Simulation summary

Formula, Space group, System, observed, Functional, Remark, Result
AuSn2, Fm-3m, -, AuSn2 (Pbca): volume 23.88 Å³/atom (diffraction), DFT (PBEsol), -, cell volume per atom 25 Å^3/atom
MoWTaN3, R3, -, -, PET-MAD-S 1.6 (machine-learned potential), -, bulk modulus B 285 GPa
delafossite TaAgN2, R-3m, under biaxial strain of +1% in the (0001) plane, -, r2SCAN meta-GGA, -, strain along the (0001) plane normal -0.462 %
GeSi2O6, C2, under biaxial strain of +0.5% in the (001) plane, -, CHGNet 0.3.0+D3(BJ) (machine-learned potential), -, cell volume per atom 13 Å^3/atom
kesterite-type SnZnCu2S4, -, under biaxial strain of +2% in the (001) plane, -, DFT (PBEsol), doubtful: the gap is so narrow that the bands may be crossed or inverted, calculated minimum vertical band gap 0.035 eV
LuLaMgO4, I4mm, -, -, MACE-MPA-0 (machine-learned potential), -, cell volume per atom 13 Å^3/atom
CuInSe2, -, sheet, -, DFT (PBE), -, calculated minimum vertical band gap 0.990 eV
rhombohedral Bi2Se3, R-3m, -, band gap 0.3 eV (298 K), GW (G0W0@PBEsol), -, calculated band gap Eg 0.4 eV
ordered W0.75Mo0.25Si2, C2/m, under uniaxial strain of -1.5% in the [100] direction, -, DFT (PBEsol), -, lattice parameter a 12.20 angstrom; b-axis lattice constant 3.213 angstrom; unit-cell parameter c 8.458 angstrom; crystallographic density Dx 9.122 g/cc; average distance from each atom to its closest neighbor 2.582 angstrom; distance from tungsten to the closest atom in its first coordination shell 2.588 angstrom
SnNiO2Cl2, -, "nanosheet, uniaxial ε = +0.75% along the shortest lattice translation", -, DFT-LDA, -, calculated band gap Eg 0.0 eV
AlIn2Sb3, I-4m2, -, -, PET-OMat-S (machine-learned potential), -, lowest zone-centre optic mode frequency (negative when imaginary) 38.30 1/cm
Al6AsP2Sb3, Cm, under uniaxial strain of -1.6% in the [001] direction, -, DFT (PBE), -, lattice parameter a 7.209 angstrom; b-axis lattice constant 12.57 angstrom; unit-cell parameter c 7.133 angstrom; crystallographic density Dx 3.601 g/cc; average distance from each atom to its closest neighbor 2.474 angstrom; distance from phosphorus to the closest atom in its first coordination shell 2.382 angstrom
zinc-blende AlAs, F-43m, -0.5% biaxial strain in the (001) plane, "unstrained AlAs (zinc blende, F-43m): highest zone-centre phonon 363 cm⁻¹ (Raman)", WC, without LO-TO splitting, maximum zone-center phonon frequency (no LO-TO splitting) 357 1/cm
PdTa2S6, C2/m, "under uniaxial strain of +3% in the [010] direction, other dimensions fixed", -, DFT (PBE), -, electronic density of states near the Fermi level (within about 0.2 eV) 0.085 states/eV per atom
Ni2ZnO4, Fd-3m, ferromagnetic (001) planes stacked antiferromagnetically, -, DFT (PBE), -, crystallographic density Dx 5.771 g/cc; average distance from each atom to its closest neighbor 1.940 angstrom
SnBr4, P21/c, under 2 GPa pressure, -, rev-vdW-DF2, -, calculated band gap Eg 1.9 eV
cubic TiBaO3, Pm-3m, -, "TiBaO3 (tetragonal perovskite, P4mm): highest zone-centre phonon 520 cm⁻¹ (powder, 300 K, Raman spectroscopy)", rigid-ion Morse (force field), without LO-TO splitting, maximum zone-center phonon frequency (no LO-TO splitting) 644 1/cm
YZr3, Pm-3m, -, -, MACE-MPA-0 (machine-learned potential), without LO-TO splitting, maximum zone-center phonon frequency (no LO-TO splitting) 105 1/cm
ceria (CeO2), -, +1% biaxial (001) strain at constant perpendicular cell length, "unstrained CeO2 (fluorite, Fm-3m): band gap 3.25 eV (powder, diffuse reflectance)", HSE06 hybrid DFT, -, calculated band gap Eg 3.5 eV
ordered Ta0.25Nb0.75C, Pmmm, -, -, MACE-MPA-0 (machine-learned potential), -, lowest zone-centre optic mode frequency (negative when imaginary) 104.7 1/cm
TiHfPbMgO6, F-43m, -, -, AM05, -, me* 0.46 mₑ
α-BeSO4, -, under uniaxial strain of -1% in the [110] direction, -, HSE06+D3(BJ), -, calculated band gap Eg 9.1 eV
ordered Cd0.5Zn0.5Se, P3m1, under uniaxial strain of +1% in the [0001] direction, -, DFT (PBEsol), -, cell volume per atom 25 Å^3/atom
LiNbO3-type ZnGeO3, R3c, +2% biaxial strain in the (10-10) plane, -, HSE06@PBE, -, calculated band gap Eg 2.7 eV